Calculated properties

## BaBiLa in I4/mmm, #139
DFT-PBE results
total magnetic moment per atom: 0.0 Bohr magnetons per atom

## Y2RhPt in Fm-3m
DFT-r2SCAN results
ΔEf: -1.1 eV atom⁻¹

## BBiHg2O4 in Cm, #8
r2SCAN+rVV10 results
total magnetic moment per atom: 0.0 Bohr magnetons per atom

## rock-salt thorium monoselenide(100) surface
DFT-r2SCAN results
E_vac − EF: 2.4 eV

## CaIrPdSi2(001) surface in I-4m2, #119
DFT-r2SCAN results
surface energy σ: 1.3 J/m^2

## germanium monosulfide(010) surface in P1, #1
HSE06, with the vacuum from r2SCAN+rVV10 results
HSE06 ionization potential: 5.47 eV
EA (HSE06, most stable surface): 3.97 eV
observed: GeS (Pnma): electron affinity = 4.11 eV (photoemission ionisation energy minus band gap); GeS (orthorhombic (GeS-type, Pnma)): ionisation energy = 5.7 eV (photoemission)

## PdSb2Tb(001) surface in P4/nmm, #129
RPBE results
N adsorption energy (RPBE): 0.42 eV

## AuCa in Pm-3m, #221
DFT-PBE results
ΔEf: -0.8 eV atom⁻¹

## Ba2NbO4 in I4/mmm, #139
r2SCAN+rVV10 results
maximum on-site magnetic moment: 0.26 μ_B
saturation magnetization: 0.00 T
spin polarization ratio at the Fermi energy (absolute value): 0.0 %
ferromagnetic stabilization energy relative to the lowest competing magnetic order: -12 meV per magnetic atom

## LaO6Ra2Ta in C2/m, #12
DFT-r2SCAN results
volume: 17 Å³ per atom

## wurtzite MgTe in P63mc
DFT-r2SCAN results
total magnetic moment per atom: 0.0 Bohr magnetons per atom

## Y3Nb2Si3 in P63/mcm
DFT-r2SCAN results
remark: the magnetic order is undecided
total magnetic moment per atom: 0.0 Bohr magnetons per atom

## As2MoNbS4 in P2/m, #10
DFT-r2SCAN results
volume: 21 Å³ per atom

## Br6InK2Na in P2_1/c, #14
DFT-HSE06 results
theoretical min. direct gap: 3.82 eV

## MoPt(101) surface in Pmma, #51
r2SCAN+rVV10 results
E_vac − EF: 4.5 eV

## Si: the Si(001) surface with 1 C, 2 Ge and 1 H added, structure 49ed4a
PBEsol results
energy relative to the starting structure: -0.29 eV

## beryllium telluride in F-43m, #216
DFT-HSE06 results
theoretical band gap Eg: 2.7 eV
observed: band gap = 2.8 eV

## Cu2P2Sc(01-11) surface in P-3m1, #164
BEEF-vdW, on RPBE's structures results
adsorption energy ΔE_ads of CH3 calculated with the BEEF-vdW functional: 0.52 eV

## S2SnTa in P6_3/mmc, #194
r2SCAN+rVV10 results
theoretical band gap Eg: 0.0 eV
observed: band gap = 0 eV (a metal, no gap)

## wulfenite (PbMoO4) in I41/a
DFT-r2SCAN results
volume: 15 Å³ per atom
observed: volume = 14.90 Å³/atom (diffraction)

## InAsO3 in R-3, (0001) surface
DD-RSH-CAM, with the vacuum from r2SCAN+rVV10 results
E_vac − E_VBM (DD-RSH-CAM, lowest-energy surface): 4.25 eV
electron affinity χ calculated with DD-RSH-CAM: 2.89 eV

## (001) surface of Si-containing Ge at −3% strain and a relative Sb chemical potential of −0.12 eV
DFT-r2SCAN results
surface formation energy: 0.362 J/m^2
surface-clearing potential: -0.781 eV
average surface stress: -0.144 N/m
distance to the nearest phase transition: 0.66 eV
segregation energy E_seg: 0.0420 eV

## OsSi3Th(110) surface in I4mm, #107
DFT-r2SCAN results
E_vac − EF: 4.1 eV

## GeSTl in P-3m1, #164
r2SCAN+rVV10 results
volume: 27 Å³ per atom